crystal  space group  system  theory  remark  result  experiment
ScGaIn2O6  R3  +1.8% shear strain between [11-20] and [0001]  PBE  -  average electron effective mass 0.28 m_e  -
ReSe2Te2W  P3m1, No. 156  -  PBE+D3(BJ)  -  calculated density 10.07 g/cc; mean NN distance 2.588 Å; lattice parameter a 3.361 Å; unit-cell edge length c 13.20 Å; average Re-site bond length (6 nearest neighbors) 2.618 Å  -
CdPbSSe  R3m, No. 160  -  PBEsol  -  average electron effective mass 0.47 m_e  -
C4Nb3Ti3  P-3m1, No. 164  at 5 GPa  PBEsol  -  computed band gap 0.00 eV  -
HfSe4V  Cmmm, No. 65  -  WC  -  net spin moment 0.18 μB/atom  -
Ti3VO8  P-4m2  +1.5% uniaxial strain along [001]  LDA  -  maximum site-projected spin moment 1.025 Bohr magnetons  -
rhombohedral BFO  -  +1% biaxial strain in the (0001) plane  PBEsol  -  net spin moment 0.00 μB/atom  BiFeO3 (perovskite): saturation moment per atom 0.01 μB (in a saturating field, 5 K, weak ferromagnetism of canted antiferromagnet, epitaxial film, SQUID magnetometry)
NaCuCdTe2  P-4m2  -  PBE+D3(BJ)+SOC  doubtful: the gap is so narrow that the bands may be inverted  average electron effective mass 0.04 m_e  -
orthorhombic barium iodide  -  -  PET-OMat-S (machine-learned potential)  -  cell volume per atom 44.4 Å³ per atom  volume 42.18 Å³/atom (diffraction)
double perovskite strontium copper tungstate  -  -3% uniaxial strain along [100]  PBE  -  unit-cell edge length c 8.848 Å; calculated density 6.749 g/cc; mean NN distance 2.079 Å; d_min(Cu–first shell) 1.954 Å; maximum first-shell Cu–neighbour separation r_max 1.970 Å; average lateral strain 1.158 %  unstrained Sr2CuWO6 (I4/m): a = 5.428, c = 8.413 Å (powder XRD)
AgAl  Pm, No. 6  -  PET-OMAD-S (machine-learned potential)  -  cell volume per atom 16.1 Å³ per atom  AgAl (R-3m): volume 17.18 Å³/atom (diffraction)
MgSnAl4O8  C2/m  -  PBEsol  -  lattice parameter a 10.08 Å; b 5.989 Å; unit-cell edge length c 5.859 Å; calculated density 4.261 g/cc; mean NN distance 1.894 Å; interaxial angle β in the conventional cell 123.4 °  -
thortveitite-type magnesium pyroarsenate  -  -  HSE06@PBE  -  computed band gap 5.15 eV  -
C  Fd-3m  +0.75% biaxial strain in the (111) plane  PBE  -  computed band gap 4.07 eV  unstrained C (diamond, Fd-3m): band gap 5.47 eV
Y2MgSnO6  P4/mmm  -  MACE-MPA-0 (machine-learned potential)  -  lowest optical phonon frequency at Γ (imaginary shown as negative) -207.8 1/cm  -
yttrium orthoaluminate  Imma, No. 74  -  SevenNet-0 (machine-learned potential)  -  arithmetic mean of the Voigt and Reuss shear moduli 86.57 GPa; Young's modulus (Voigt–Reuss–Hill average) 224.2 GPa; Hill-averaged Poisson ratio 0.295; longitudinal sound speed in the polycrystalline material 7.553 km/s; speed of sound (shear waves, polycrystal) 4.075 km/s; Debye temperature from elastic constants 619.6 K  YAlO3 (perovskite structure, Pnma): longitudinal speed of sound 8.12 km/s (polycrystal), transverse speed of sound 4.57 km/s (polycrystal)
C2SiTa  P63mc, No. 186  -  LDA  -  ΔHf 0.11 eV per atom  -
GeS  -  sheet, -2.4% biaxial strain in its plane  PET-MAD-S 1.6 (machine-learned potential)  -  strain energy per atom 7.672 meV/atom; average in-plane stress σ2D (+ tensile, − compressive) -1.339 N/m  -
ordered ZrS1.5Se0.5  P3m1, No. 156  -  rev-vdW-DF2  -  harmonic average of the effective mass of holes over crystal directions 0.311 m_e  -
Al9Co2Eu  P6/mmm, No. 191  at 10 GPa  PET-OMat-S (machine-learned potential)  -  cell volume per atom 15.8 Å³ per atom  Al9Co2Eu (P6/mmm) at ambient pressure: volume 17.40 Å³/atom (293 K, diffraction)
AgNa2Sn  P63/mmc, No. 194  -  PBE  -  lattice parameter a 4.861 Å; unit-cell edge length c 10.42 Å; calculated density 4.244 g/cc; mean NN distance 3.051 Å; d_min(Sn–first shell) 2.807 Å; maximum first-shell Sn–neighbour separation r_max 2.807 Å  -
GeSi3O8  C2  +2% biaxial strain in the (001) plane  rev-vdW-DF2  -  computed band gap 4.67 eV  -
β-cristobalite silicon dioxide  I-42d, No. 122  at 2.5 GPa  PET-OMat-S (machine-learned potential)  -  cell volume per atom 14.2 Å³ per atom  SiO2 (P3221) at ambient pressure: volume 12.56 Å³/atom (diffraction)
Be2Ti  Fd-3m  at 9 GPa  PBE  -  density of states within about 0.2 eV of the Fermi energy 0.458 states/eV per atom; spin polarisation near the Fermi level 11.68 %; maximum site-projected spin moment 0.801 Bohr magnetons  -